First-principles data

PBE predicts that a (110)-oriented GeAlAsSe surface (space group No. 123) (13.7 Å film) has a WF of 4.2 eV.

PBEsol predicts that a (10-10)-oriented NiAs-type CrSb surface (space group No. 194) (10.4 Å film) has a WF of 4.8 eV.

PBEsol predicts that a (100)-oriented CaMn2Ge2 surface (space group No. 139) (3.9 Å film) has a WF of 4.0 eV.

LDA predicts that a (010)-oriented InSb surface (space group No. 59) (12.2 Å film) has a WF of 4.4 eV. In experiments on InSb (F-43m), the work function is 4.62 eV.

PBEsol predicts that a (010)-oriented Fe2SbAsS2 surface (space group No. 2) (16.1 Å film) (remark: doubtful) has a WF of 4.7 eV.

BLYP predicts that the (001) surface of rock-salt ScP (space group Fm-3m) (15.9 Å film) has a WF of 4.2 eV.

PBE gives the (110) surface of Cu (space group Fm-3m) (6.3 Å film) a WF of 4.3 eV. Experimentally, it has a work function of 4.56 eV (fcc, (110) face).

PBEsol gives a (111)-oriented AuCd3 surface (space group No. 221) (9.8 Å film) a WF of 4.4 eV.